Calculated properties

crystal & space group & case & experiment & theory & result \\
\hline
ScHf4TaGe4 & P4/m & (210) surface & - & r2SCAN meta-GGA & WF 3.84 eV \\
AgAlGeTe4 & I-4 & (121) surface & - & r2SCAN meta-GGA & surface energy γ 0.39 J/m² \\
Ca2HfO4 & Pbam & - & - & HSE06 hybrid DFT & theoretical min. direct gap 5.47 eV \\
AgZn$_2$AlTe$_4$ & I-4, tetragonal & - & - & r2SCAN meta-GGA & E$_f$ -0.49 eV/atom \\
Hf$_3$Zn$_5$ & Cmcm, orthorhombic & - & - & r2SCAN meta-GGA & net spin moment 0.00 μ_B/atom \\
Mn2Pd3Sn & C2/m & - & - & r2SCAN meta-GGA & shear modulus μ 44 GPa; E 119 GPa \\
Mg$_2$SnGeN$_4$ & Pmn2$_1$, orthorhombic & - & - & r2SCAN meta-GGA & density ρ 4.82 g/cm3; E$_{compound}$ − E$_{competing}$ phases 19 meV per atom; cohesive energy of the solid 4.31 eV/atom \\
Cs$_2$Pb$_2$O$_3$ & I2$_1$3, cubic & - & - & r2SCAN+rVV10 & net spin moment 0.00 μ_B/atom \\
SrPd$_3$Zn$_2$ & P6/mmm, hexagonal & - & - & r2SCAN meta-GGA & net spin moment 0.00 μ_B/atom \\
Al$_5$As$_3$Se$_3$ & Pmm2, orthorhombic & - & - & derived from diffusion Monte Carlo on cohesion (with LDA's fixed nodes) and from the RPA on formation and cohesion (on r2SCAN's orbitals) & cohesive energy missed by the RPA 0.21 eV/atom \\
RbKS & F-43m, cubic & - & - & AFQMC on cohesion (with the RPA's size correction) & E$_{coh}$ (AFQMC) 2.791 eV/atom; relative correlation contribution to the cohesive energy 37 % \\
CoCu$_8$ & I4/mmm, tetragonal & - & - & r2SCAN meta-GGA & density ρ 9.12 g/cm3; E$_{compound}$ − E$_{competing}$ phases 58 meV per atom; cohesive energy of the solid 3.93 eV/atom; DOS at the Fermi level 0.33 per eV per atom \\
TaWO$_5$ & C2/c, monoclinic & - & - & r2SCAN+U & theoretical bandgap 1.71 eV \\
HP-bismuth oxide(10-11) surface & - & - & - & r2SCAN+rVV10 & surface energy γ 0.64 J/m² \\
Sc$_3$RhC$_4$ & C2/m, monoclinic & compare: mixture & - & DFT-LDA & theoretical E$_g$ (LDA) 0.00 eV \\
Ta$_2$WRe(110) surface & Fm-3m, cubic & - & - & r2SCAN meta-GGA & surface energy γ 3.32 J/m² \\
SnTe$_5$ & P2/m, monoclinic & - & - & r2SCAN+rVV10 & shear modulus μ 12 GPa; E 33 GPa \\
Zr$_2$TiN & Immm, orthorhombic & - & - & r2SCAN meta-GGA & intrinsic resistivity at 300 K 35.2 micro-ohm cm \\
V$_8$N & P4$_2$/mnm, tetragonal & - & - & r2SCAN meta-GGA & shear modulus μ 66 GPa; E 180 GPa \\
B2 FeRh & Pm-3m & - & volume 13.41 Å³/atom (diffraction) & the RPA on the volume (on r2SCAN's orbitals) & equilibrium volume V$_0$ within the random phase approximation (RPA) 13.54 Å^3/atom \\
KIrP(100) surface & Cmce, orthorhombic & - & - & r2SCAN+rVV10 & WF 1.61 eV \\
TlNi2S2 & I4/mmm & no spin & - & r2SCAN meta-GGA & E$_f$ -0.39 eV/atom \\
In$_4$SeS$_5$(121) surface & Pmmn, orthorhombic & - & - & r2SCAN meta-GGA & surface energy γ 0.32 J/m² \\
Ra$_3$La(CN$_2$)$_2$F$_5$ & Cm, monoclinic & - & - & HSE06 hybrid DFT & theoretical min. direct gap 5.27 eV; density ρ 6.21 g/cm3; E$_{compound}$ − E$_{competing}$ phases 7 meV per atom \\